Calculated properties

When intermetallic AgIn4 [I4/mmm] is calculated with WC, the incompressibility is 50 GPa.
When Ta3V8Au [P3m1] is calculated with HSE06 hybrid DFT, the incompressibility is 209 GPa.
We ran OFR2 on a Ga substitutional on Zn (next to 10 Zn) in intermetallic MgHfZn11 [P-1] (1 in 22) (remark: doubtful: it includes the strain energy of another functional's geometry) and found that its energy of substitution is 0.33 eV.
When RbAlS2 (rubidium aluminum sulfide) [Ama2] is calculated with SevenNet-0+D3(BJ) (machine-learned potential) (remark: without LO-TO splitting), the highest optical phonon frequency at Γ is 495 cm-1.
We ran PET-MAD-S 1.6 (machine-learned potential) on K3Na3AsP2H3 [R3] and found that its modulus of rigidity (Hill average) is 10.84 GPa, its E_VRH is 27.47 GPa, its maximum zone-centre vibrational frequency of the computational cell is 2218 cm-1, its excess enthalpy over a mechanical mixture of P3m1 KNaPH and P3m1 KNaAsH is 0.501 meV atom⁻¹, its ν_VRH is 0.267 and its isotropic aggregate V_P is 4.183 km s⁻¹.
We ran r2SCAN meta-GGA on a (100)-oriented surface of BaCaCdAs2 (barium calcium cadmium arsenide) [Cmc21] (4.4 Å film) and found that its ionization potential is 2.69 eV.
We ran r2SCAN meta-GGA on intermetallic Zr3PtNi2Zn3 [P31m] and found that its unit cell dimension a is 6.957 Å and its lattice parameter c is 3.459 Å.
We ran HISS on a (001)-oriented surface of InAlSe2 (indium aluminum selenide) [C2/c] (9.8 Å film) and found that its ionization potential is 5.47 eV.
We ran HSE06 hybrid DFT on Sc substituting for Ti in Ti2Co3Ni [R-3m] (1 in 8) and found that its spin polarisation near the Fermi level is -20.99 %, its net spin magnetisation per cell is 9.848 μB and its max. atomic spin moment m_s is 1.913 μB.
In experiments on undoped CuCNS (P63mc), the band gap is 3.6 eV. When Se substituting for N in CuCNS [P63mc] (1 in 8) is calculated with M05-2X (remark: doubtful: the run may have ended in a false, metastable or unconverged electronic or spin state), the computed largest energy gap near the Fermi level is 2.212 eV.
When a Bi substitutional on Mo (site 3 of 3) in TaMo3Se8 (tantalum molybdenum selenide) [Pm] (1 in 6) is calculated with rVV10, the energy of substitution is 3.48 eV.
When ThNpO2Se2 [Imma] is calculated with DFT (PBEsol), the crystallographic density D_x is 10.25 g/cc, the average nearest-neighbour interatomic distance is 2.556 Å, the unit cell dimension a is 5.535 Å, the unit cell dimension b is 5.552 Å, the lattice parameter c is 13.90 Å and the mean bond length at the Np site for 4-fold coordination is 2.299 Å.
When Sb2AsS2 [C2/m] is calculated with HSE06+D3, the computed largest energy gap near the Fermi level is 0.585 eV and the computed ε(lowest unoccupied) − ε(highest occupied) is 0.585 eV.
We ran HSE06 hybrid DFT on Mg2Al4Si5O18 [Cccm] and found that its computed largest energy gap near the Fermi level is 6.722 eV and its computed ε(lowest unoccupied) − ε(highest occupied) is 6.722 eV.
When BaAgSF(100) [P4/nmm] (16.8 Å film) is calculated with BEEF-vdW (remark: doubtful: it includes the strain energy of another functional's geometry), the E_surf is 0.64 J m-2.
When HfZr5C5 (hafnium zirconium carbide) [P-1] is calculated with r2SCAN-L, the DOS near E_F (about ±0.4 eV) is 0.317 states/eV per atom.